Formula  Symmetry  Functional  Average volume per atom [Å^3/atom]  experiment
orthorhombic Cs2LiLaB2O6  Pbcm, orthorhombic  r2SCAN  15.9  volume = 15.85 Å³/atom (296 K, diffraction)